According to SevenNet-l3i5 (machine-learned potential), GdY<sub>3</sub>Ir<sub>6</sub>Ga<sub>2</sub> [#160] has a G<sub>VRH</sub> of 45.22 GPa, a Hill Young's modulus E<sub>H</sub> of 124.6 GPa, a largest normal-mode wavenumber at the simulation cell's Brillouin-zone center of 230.6 cm^-1, an Y<sub>2</sub>Ir<sub>3</sub>Ga–Gd<sub>2</sub>Ir<sub>3</sub>Ga mixing energy (R-3m endmembers as reference) of 0.418 meV atom⁻¹, a ν<sub>VRH</sub> of 0.377 and a longitudinal wave speed c<sub>L</sub> in a polycrystal of 4.195 km s⁻¹.
According to AK13, In<sub>2</sub>Al<sub>2</sub>P<sub>3</sub>As [#160] ((0001) biaxial strain, ε<sub>∥</sub> = +3%, ε<sub>⊥</sub> = 0) has a theoretical min. direct gap of 1.701 eV.
Measurements on MnCoGe (hexagonal Ni2In-type, P63/mmc) find an ordered moment of 2.4 μB (for Mn, NMR). At the DFT (PBEsol) level, hexagonal MnCoGe (uniaxial [11-20] strain of +3%, laterally clamped) shows a density of electronic states g(E) within roughly 0.2 eV on either side of the Fermi level of 0.766 states/eV per atom, a spin polarization near the Fermi level of -5.73 %, a maximum local spin moment of 2.543 μ_B, a ΔE vs. the undeformed cell of 10.93 meV atom⁻¹ and a uniaxial tensile stress (negative in compression) of 9.348 GPa.
According to r2SCAN meta-GGA, B2 TiCo [#221] ((110) biaxial strain, ε<sub>∥</sub> = +3%, ε<sub>⊥</sub> = 0) has a lowest Γ-point phonon frequency excluding acoustic modes (imaginary reported as negative) of 211.3 cm^-1.
According to r2SCAN meta-GGA, SrCaPtCu [#216] has an atomic volume of 23.3 Å^3/atom.
According to LDA (VWN), Ba2SnSbO6 [Fm-3m] has a density of electronic states g(E) within roughly 0.2 eV on either side of the Fermi level of 0.084 states/eV per atom.
At the HSE06 hybrid DFT level, RbNa<sub>2</sub>P [#166] (remark: doubtful: two programs disagree under PBEsol) shows a lattice parameter c of 17.10 Å.
As measured, FeAs2 (Pnnm) has a volume of 15.24 Å³/atom (diffraction). At the r2SCAN meta-GGA level, iron diarsenide [#58] shows an atomic volume of 15.0 Å^3/atom.
According to WC, zirconium monosilicide [#225] (remark: doubtful: it includes the strain energy of another functional's geometry) has an energy relative to the Cmcm phase of 266.3 meV atom⁻¹.
At the DFT-LDA level, GaTaO4 [I41md] (remark: doubtful: it includes the strain energy of another functional's geometry) shows an E<sub>form</sub> of -2.75 eV atom⁻¹.
At the MACE-MPA-0 (machine-learned potential) level, Lu<sub>3</sub>ScB<sub>8</sub> [#191] ((11-20) biaxial strain, ε = +1%) shows a ΔE vs. the undeformed cell of 3.066 meV atom⁻¹ and an average of the two in-plane principal stresses (tension taken as positive) of 4.422 GPa.
According to r2SCAN meta-GGA, In<sub>2</sub>GaAl<sub>2</sub>P<sub>5</sub> [#119] (remark: doubtful) has an electron effective mass m* of 0.33 m0.
According to DFT (PBEsol), Ba2SeH2 [I4/mmm] has a lowest Γ-point phonon frequency excluding acoustic modes (imaginary reported as negative) of 73.14 cm^-1, an orientationally averaged electronic relative permittivity ε<sub>r</sub>,∞ of 5.448, a static refractive index n(0) averaged over directions of 2.334 and an optical anisotropy Δn (n<sub>e</sub> − n<sub>o</sub>) of 0.001.
At the DFT-LDA level, Rb2Ca2SbBi [P4mm] (+3% uniaxial strain along [100]) shows a ΔE vs. the undeformed cell of 3.431 meV atom⁻¹ and a uniaxial tensile stress (negative in compression) of 0.990 GPa.
According to vdW-DF3-opt2, Ti4NiAu [P4/mmm] has a theoretical band gap of 0.00 eV.
According to r2SCAN meta-GGA, WRuCoPt [#47] has a mass density of 16.28 g/cm³, an average nearest-neighbour interatomic distance of 2.647 Å, a lattice constant a of 3.736 Å, a b lattice parameter of 3.750 Å, a lattice parameter c of 3.924 Å and an avg. NN distance at the Pt site (12 neighbors) of 2.690 Å.
According to r2SCAN+SOC, La<sub>3</sub>Zn<sub>3</sub>Si<sub>2</sub>Ge [#155] has a density of electronic states g(E) within roughly 0.4 eV on either side of the Fermi level of 0.592 states/eV per atom and a LaZnSi–LaZnGe mixing energy (P-6m2 endmembers as reference) of -0.793 meV atom⁻¹.
At the r2SCAN meta-GGA level, YAuIn [#189] shows a density of electronic states g(E) within roughly 0.2 eV on either side of the Fermi level of 0.333 states/eV per atom.
According to DFT (PBEsol), HfPdNi [#107] (remark: without LO-TO splitting) has a highest-frequency Γ mode without LO–TO splitting of 199 cm^-1.
According to DD-RSH-CAM, barium carbide [#15] has a theoretical min. direct gap of 4.865 eV.
At the DFT (PBEsol) level, layered LiMoO<sub>2</sub> [#166] (P = 6 GPa) shows an atomic volume of 8.5 Å^3/atom.
At the DFT (PBEsol) level, SiGe [#199] shows a density of electronic states g(E) within roughly 0.4 eV on either side of the Fermi level of 0.189 states/eV per atom.
At the HSE06 hybrid DFT level, CaPtGa<sub>6</sub> [#123] (remark: doubtful: it includes the strain energy of another functional's geometry) shows an E<sub>form</sub> of -0.52 eV atom⁻¹.
According to DFT-LDA, ZrPdSi [#187] has an atomic volume of 16.0 Å^3/atom.